formula & symmetry & case & method & result & measured \\
\hline
NaMgBO3 & C2/c & Pb substituting for Na, 1 in 6 & HSEsol & calculated max. energy gap near E$_F$ 2.911 eV; calculated occupied-unoccupied gap 1.419 eV; total spin moment m$_s$ of the cell 1 μB; largest single-site spin moment (m$_{max}$) 0.161 μB & - \\
ordered Ge$_{0.5}$Si$_{2.5}$N$_4$ & #6 & - & r2SCAN meta-GGA & calculated max. energy gap near E$_F$ 4.672 eV; calculated occupied-unoccupied gap 4.672 eV & - \\
Ge$_4$SSe$_2$Te & #160 & neutral Se-on-Ge antisite (site 2 of 4), 32-site supercell & PBE0 & calculated max. energy gap near E$_F$ 0.943 eV; calculated occupied-unoccupied gap 0.943 eV & - \\
Ba$_2$ZrTiO$_6$ & #8 & neutral Cu interstitial, 30-site supercell & DFT-LDA & calculated max. energy gap near E$_F$ 1.591 eV; calculated occupied-unoccupied gap 0.000 eV & undoped Ba2ZrTiO6 (alloy, Pm-3m): band gap = 3.3 eV (diffuse reflectance) \\
double perovskite Cs$_2$AgInF$_6$ & #225 & - & PBEsol0 & calculated max. energy gap near E$_F$ 4.652 eV; calculated occupied-unoccupied gap 4.652 eV & - \\
ordered Ge$_{0.75}$Si$_{0.25}$ & #166 & - & RPBE & calculated max. energy gap near E$_F$ 0.428 eV; calculated occupied-unoccupied gap 0.428 eV & - \\
GaAl$_2$N$_3$ & #156 & - & DFT-LDA & calculated max. energy gap near E$_F$ 3.075 eV; calculated occupied-unoccupied gap 3.075 eV & GaAl2N3 (alloy, P63mc): band gap = 4.87 eV (film, optical transmittance and reflectance) \\
AlN & Fm-3m & C substituting for N, 1 in 16 & PBE+D3(BJ) & calculated max. energy gap near E$_F$ 4.218 eV; calculated occupied-unoccupied gap 0.000 eV & undoped AlN (hexagonal, P63mc): band gap = 6.0 eV \\
SiGe & Cm & Bi substituting for Ge (site 4 of 5), 4% Bi & GFN1-xTB (tight binding) & calculated max. energy gap near E$_F$ 0.270 eV; calculated occupied-unoccupied gap 0.000 eV & Si0.5Ge0.5 (alloy, amorphous): optical gap = 1.43 eV (film, hydrogenated a-Si,Ge:H, about 50 at.% Ge, magnetron sputtered, Tauc plot) \\
manganese(II) metaphosphate & #162 & Cl dopant on an O site, 1 of 18 replaced & PBEsol+U & calculated max. energy gap near E$_F$ 2.891 eV; calculated occupied-unoccupied gap 0.335 eV & - \\
Mg$_3$FCl$_5$ & #156 & - & HSE06@PBE & calculated max. energy gap near E$_F$ 6.063 eV; calculated occupied-unoccupied gap 6.063 eV & - \\
wurtzite cadmium monosulfide & - & Sb dopant on a Cd site, doped with 5.56% antimony & HSE06 hybrid DFT & calculated max. energy gap near E$_F$ 1.214 eV; calculated occupied-unoccupied gap 0.109 eV; total spin moment m$_s$ of the cell 1 μB; largest single-site spin moment (m$_{max}$) 0.334 μB & undoped CdS (P63mc): band gap = 2.4 eV (295 K) \\